Calculated properties

Within r²SCAN, Al5Co4Mo in #123 (-3% (100) biaxial strain) (remark: doubtful: the average over energy may be far from the value at the Fermi level itself, and can even change the other way) is found to have a density of states N(E) averaged over approximately E_F ± 0.2 eV of 0.549 states/eV per atom.

MnRu2 in #164 was studied in PBEsol+SOC (remark: not the ground state), where its magnetic moment per atom equals 0.9 μ_B/atom.

Sr4SeTe3 in Cmmm (-1.2% uniaxial strain along [100]) was studied in MVS, where its m_h* (harmonic average over directions) equals 0.438 m0.

Within PET-MAD-S 1.6 (machine-learned potential), Mo3Ti2Ta in #139 is found to have a single-crystal elastic constant C44 of 33.98 GPa, a Poisson's ratio from the Hill-averaged bulk and shear moduli of 0.387, a longitudinal sound velocity v_l (polycrystalline) of 4.821 km s⁻¹, a transverse sound velocity v_t of the polycrystalline aggregate of 2.073 km s⁻¹ and an elastic-constant Debye temperature T_D of 275.3 K.

AuCu2Hg in I-4m2 was studied in GGA-PBEsol (remark: without LO-TO splitting), where its maximum zone-center phonon frequency (no LO-TO splitting) equals 163 cm^-1.

Within r²SCAN, Au3Ag2MgSr in #5 is found to have a ρ of 10.71 g/cc, an average nearest-neighbor distance ⟨d_NN⟩ of 2.834 Å, a lattice parameter along the a axis of 5.446 Å, a b lattice parameter of 10.23 Å, a lattice constant c of 5.736 Å and a conventional unit cell angle β of 117.0 °.

AgLiGeN2 in #115 was studied in GGA-PBEsol, where its density of states N(E) averaged over approximately E_F ± 0.2 eV equals 0.155 states/eV per atom, its Hill shear modulus equals 57.27 GPa, its Young's modulus (Voigt–Reuss–Hill average) equals 147.1 GPa, its single-crystal elastic constant C11 equals 222.1 GPa, its single-crystal elastic constant C12 equals 82.26 GPa and its single-crystal elastic constant C13 equals 70.10 GPa.

Experiment gives unstrained C6H7N3O3 (P21/c) a volume of 8.66 Å³/atom (120 K, diffraction). Within rVV10, C6H7N3O3 in #14 (-0.8% (001) biaxial strain) is found to have an average volume per atom of 9 Å3/atom.

Within r²SCAN, ordered Mg3Ga0.5Al0.5 in #123 is found to have an average volume per atom of 20 Å3/atom.

ordered In1.5Al1.5NAs2 in #156 was studied in r²SCAN, where its ΔH_f equals -0.2 eV per atom.

When unstrained Pt3V (phase not stated) is measured, the ordered moment is 1 μB (for V, 1.7 K, atomically ordered). Within r²SCAN, TiAl3-type Pt3V (-3% [001] uniaxial strain, lateral dimensions fixed) is found to have a density of states N(E) averaged over approximately E_F ± 0.2 eV of 0.782 states/eV per atom, an average Fermi velocity of 3.781 10⁵ m/s, a spin polarization near the Fermi level of 45.14 %, a max. atomic spin moment m_s of 1.215 μB, an energy difference ΔE with respect to the unstrained lattice of 17.14 meV/atom and a uniaxial stress (tension positive) of -12.47 GPa.

MgNa4Si2Se6 in #5 (-2% strain applied along the [100] axis) was studied in LAK (remark: doubtful), where its m_h* (harmonic average over directions) equals 1.474 m0.

Within HSE, P3Cl14Br in I4/m is found to have an effective mass of electrons of 0.67 m0.

When AgInSe2 (I-42d) is measured, the refractive index is 2.62 (chalcopyrite, at 10600 nm). Within LDA, chalcopyrite AgInSe2 in I-42d is found to have a reflectivity at 589 nm of 32.42 %, a refractive index n (λ = 589 nm) of 3.040, an extinction coefficient at 589 nm of 1.293, a refractive index n (λ = 193 nm) of 1.717 and an extinction coefficient at 193 nm of 2.011.

As measured, Bi2CdCs4Cl12 (R-3m) has an optical gap of 3.2 eV (powder, diffuse reflectance). Within WC, Bi2CdCs4Cl12 in #166 is found to have a calculated smallest direct gap of 2.825 eV.

Pb2GeO4 (lead orthogermanate) in #139 was studied in GGA-PBEsol (remark: doubtful: the cell is unstable against strain in DFT), where its single-crystal elastic constant C11 equals 191.7 GPa, its single-crystal elastic constant C12 equals 81.25 GPa, its single-crystal elastic constant C13 equals 80.72 GPa, its single-crystal elastic constant C33 equals 182.3 GPa and its single-crystal elastic constant C44 equals -25.02 GPa.